Simulation summary

## sodium cadmium orthophosphate (NaCdPO4) (I-4, #82)
r²SCAN results
average volume per atom: 15.4 Å3/atom
expt.: NaCdPO4 (Pna21): volume 12.71 Å³/atom (diffraction)

## TiMnRhSn (F-43m)
r²SCAN results
average volume per atom: 14.7 Å3/atom

## silver aluminum diselenide (AgAlSe2) (P-4m2, #115), biaxially strained by -1.2% in the (001) plane
GGA-PBEsol results
average volume per atom: 23.8 Å3/atom
expt.: unstrained AgAlSe2 (I-42d): volume 23.83 Å³/atom (diffraction)

## CaAuInGa (C2/m, #12)
GGA-PBEsol results
average volume per atom: 21.1 Å3/atom